1. trigonal Te [P3121], [1-100] axis strained uniaxially by +2%: DFT-LDA (remark: doubtful: the gap is so narrow that the bands may be crossed or inverted) calculated min. direct gap 0.048 eV; vs measured: unstrained Te (P3221): band gap = 0.33 eV
2. BTaC2 [R3m]: HSEsol+SOC calculated min. direct gap 0.758 eV
3. KSr2AsCl2 [P-6m2]: hybrid DFT (HSE06) calculated min. direct gap 1.208 eV
4. B1 RbBr, +2% biaxial strain in (001), no Poisson relaxation: GW (G0W0 from PBE) calculated min. direct gap 6.670 eV; vs measured: unstrained RbBr (NaCl structure, Fm-3m): band gap = 7.2 eV
5. SnSi13 [R3]: HSE03 calculated min. direct gap 1.857 eV
6. ordered Sb2S1.5Se1.5 [P2/m]: B3LYP calculated min. direct gap 0.908 eV; vs measured: Sb2S1.5Se1.5 (alloy, Pnma): band gap = 1.33 eV (nanostructure, optical absorption)
7. fluorite-type MgF2 [Fm-3m], at 16 GPa: DFT (PBE) calculated min. direct gap 7.758 eV; vs measured: MgF2 (P42/mnm) at ambient pressure: band gap = 12.0 eV
8. Na2SrGeS4 [I-42m], [001] axis strained uniaxially by +3%: GW (G0W0 from PBE) calculated min. direct gap 4.207 eV; vs measured: unstrained Na2SrGeS4 (R3c): band gap = 3.8 eV (powder, optical absorption edge)
9. Ge2CSe6 [C222], under an applied pressure of 1.5 GPa: r²SCAN+D3(BJ)-ATM calculated min. direct gap 0.152 eV
10. InNbO4 [Cmmm], at the lattice parameters of BiNbO4: DFT (PBE) calculated min. direct gap 1.597 eV
11. cubic perovskite CaTiO3: DFT-LDA calculated min. direct gap 2.237 eV; vs measured: CaTiO3 (orthorhombic perovskite, Pnma): smallest direct gap = 3.5 eV (Gamma-Gamma, approximate)
12. alpha-SnSe [Pnma]: hybrid DFT (HSE06) calculated min. direct gap 1.128 eV; vs measured: smallest direct gap = 1.06 eV (orthorhombic layered, single crystal, 300 K, spectroscopic ellipsometry)